First-principles data

crystal; space group; case; method; remark; result; measured
Al3B3N3SbP2; P31m, No. 157; (0001) in-plane biaxial strain of -0.75%; PBEsol; -; average volume per atom 12.1 Å^3/atom; -
Zr4Mn2Ir4NiPtAl4; I-42m, No. 121; -; r2SCAN; -; ΔHf -0.77 eV per atom; -
MgAg2SnTe4; Ama2, No. 40; -; r2SCAN; -; energy relative to the I-4 ordering 6.352 meV per atom; -
Fe2Ga2Se5; P-3m1, No. 164; keeping the Fe2Ga2S5 lattice; rVV10; -; "density of states within about 0.2 eV of the Fermi energy 0.848 states/eV per atom; near-EF spin polarization -59.92 %; c11 87.25 GPa; c12 92.18 GPa; c13 60.05 GPa; c33 127.3 GPa"; -
Sn2BiScSe2S3; Cm, No. 8; (001) in-plane biaxial strain of +2.4%; OFR2; -; electron effective mass m* 0.24 mₑ; -
Sc3Ru2Ga; P4/mmm, No. 123; (001) in-plane biaxial strain of +1%; TM; -; "density of states within about 0.2 eV of the Fermi energy 0.502 states/eV per atom; E_strained − E_unstrained 2.326 meV per atom; avg. in-plane stress (+ = tension) 2.174 GPa"; -
Hg5Mg2Se7; R-3m, No. 166; -; r2SCAN; -; density of states within about 0.4 eV of the Fermi energy 0.346 states/eV per atom; -
Ba2SrHf3O9; P4/mmm, No. 123; 6 GPa; CHGNet 0.3.0 (machine-learned potential); -; average volume per atom 14.1 Å^3/atom; -
WMo2O8; P-3m1, No. 164; -; r2SCAN+SOC; -; density of states within about 0.4 eV of the Fermi energy 0.273 states/eV per atom; -
CuHS; Aem2; -; PBEsol+D3(BJ); -; hole effective mass mh* harmonically averaged over directions 0.510 mₑ; -
RaCaScNbO6; F-43m; -; LAK; doubtful; electron effective mass m* 0.71 mₑ; -
Zn5In2O8; I-4m2, No. 119; -; HSE06; -; calculated minimum direct energy gap 1.768 eV; Zn5In2O8 (R-3m): optical gap = 3.12 eV (film, optical absorption)
ZrAlNi6; P4/mmm, No. 123; -; AM05; doubtful: it includes the strain energy of another functional's geometry; ΔHf -0.45 eV per atom; -
Mn3Ge; P63/mmc, No. 194; uniaxial strain ε = +1.6% along [1-100]; PBEsol; -; average lateral strain -0.515 %; -
TiNb6Pb; Amm2, No. 38; -; HSE06; -; density of states within about 0.2 eV of the Fermi energy 0.720 states/eV per atom; -
delafossite LaCuO2; -; (11-20) in-plane biaxial strain of +1.5%; vdW-DF; -; average volume per atom 19.6 Å^3/atom; unstrained LaCuO2 (R-3m): volume = 18.10 Å³/atom (diffraction)